Computed values

| crystal | symmetry | case | functional | calculated band gap [eV] | expt. |
|---|---|---|---|---|---|
| Ga2SeTe | P3m1, trigonal | P3m1 ordering, 0% unlike pairs | r2SCAN+D3(BJ) | 0.89 | GaTe0.5Se0.5 (alloy, monoclinic, C2/m): band gap 1.8 eV (nanostructure, photoluminescence) |
| Ni7PtSn8 | P-3m1, trigonal | uniaxial [1-100] strain of -1.5% | HISS | 0.00 | - |
| FeNb2Se6 | C2/m, monoclinic | - | rVV10 | 0.00 | - |
| AlV3 | P4/mmm, tetragonal | - | HSEsol | 0.00 | AlV3 (A15, Pm-3n): band gap 0 eV (a metal, no gap) |
| chalcopyrite BCuSe2 | - | P = 12 GPa | AM05 | 1.14 | - |
| AuCaGa | Pnma, orthorhombic | +3.6% shear deformation between [001] and [100] | DFT (PBEsol) | 0.00 | - |
| Al2Ga4PSb5 | R3, rhombohedral | (10-10) in-plane biaxial strain of -1.5% | r2SCANh | 0.73 | - |
| PtTi3 | Cmcm, orthorhombic | using the Hf3Pt cell parameters | HSE06 hybrid DFT | 0.00 | unstrained PtTi3 (A15): band gap 0 eV (a metal, no gap) |
| CoHf6Se2 | P-62m, hexagonal | +2.4% uniaxial deformation along [1-100], cell otherwise fixed | HSE06 hybrid DFT | 0.00 | - |
| C2Ge5SiSn2 | Cm, monoclinic | - | vdW-DF2 | 0.00 | - |
| Hf3O18Ti3Y4 | Cm, monoclinic | - | GW (G0W0@r2SCAN) | 4.42 | - |
| AlFe5Mn2 | I4/mmm, tetragonal | - | optB88-vdW | 0.00 | - |
| Bi4In5P | I-4, tetragonal | P = 3 GPa | HSE12 | 0.00 | - |
| Mg2Se5TeZn4 | Cm, monoclinic | (100) in-plane biaxial strain of -1% | GW (G0W0@r2SCAN) | 2.44 | - |
| CGe | P3m1, trigonal | - | HSE06@PBE | 2.67 | - |
| BiBr6CdRb | P312, trigonal | - | MS2 | 3.75 | - |